Crystal  Space group  Case  Theory  Remark  Result  lab value
HfZrNb2N4  P2/m  +0.8% biaxial strain in the (001) plane  PBEsol  -  cell length a 5.481 Å; cell parameter along the b axis 3.176 Å; lattice constant c 5.423 Å; theoretical density 9.567 g cm⁻³; avg. NN distance r_NN 2.222 Å; minimum first-shell distance around Hf 2.214 Å  -
In4PAsSb2  P3m1, No. 156  -  PBE  -  G_VRH 20.83 GPa; VRH-averaged elastic modulus E 53.81 GPa; elastic tensor component C11 71.49 GPa; elastic tensor component C12 32.32 GPa; elastic tensor component C13 23.06 GPa; elastic tensor component C33 87.04 GPa  -
Rb2WCl6  Fm-3m  at 2 GPa  r²SCAN  -  volume per atom 25.0 Å³/atom  Rb2WCl6 (Fm-3m) at ambient pressure: volume = 27.42 Å³/atom (293 K, diffraction)
Sn3S5Se  P3m1, No. 156  at 0.5 GPa  PBE+D3(BJ)  -  hole conductivity effective mass (directional harmonic mean) 0.572 mₑ  -
AlB5As6  P-6m2  -  LDA  doubtful: it includes the strain energy of another functional's geometry  heat of formation 0.65 eV atom⁻¹  -
MoHfC  Pnma, No. 62  -  PBEsol  -  heat of formation -0.45 eV atom⁻¹  -
CrLaGe3  P63/mmc, No. 194  +3% biaxial strain in the (10-10) plane, other dimensions held  PBEsol  -  magnetic moment 0.26 μ_B/atom  unstrained CrLaGe3 (hexagonal, P63/mmc): saturation moment per atom = 0.25 μB
ordered Sn0.125Si0.875C  R3m, No. 160  -  GFN1-xTB (tight binding)  -  hole conductivity effective mass (directional harmonic mean) 1.447 mₑ  -
wurtzite InSb  -  started as Cmc21  LDA  doubtful: it includes the strain energy of another functional's geometry  energy relative to the rock-salt phase -77.72 meV/atom  -
Sn2Cu3Ni3  Pmm2, No. 25  +2% biaxial strain in the (100) plane  r²SCAN  -  electronic DOS in a window of about ±0.2 eV centered on the Fermi energy 0.504 states/eV per atom; E_strain 6.759 meV/atom; half-trace of the in-plane stress tensor (compression negative) 4.135 GPa  -
Mo3TaSe8  P-6m2, No. 187  +1.6% biaxial strain in the (0001) plane, other dimensions held  GFN1-xTB (tight binding)  -  electronic DOS in a window of about ±0.4 eV centered on the Fermi energy 0.290 states/eV per atom; E_strain 5.139 meV/atom; half-trace of the in-plane stress tensor (compression negative) 2.453 GPa  -
Sr2ZrRuO6  P4/mmm  -  SevenNet-0 (machine-learned potential)  -  frequency of the lowest Γ-point optical mode (negative values denote imaginary frequencies) -78.64 cm^-1  -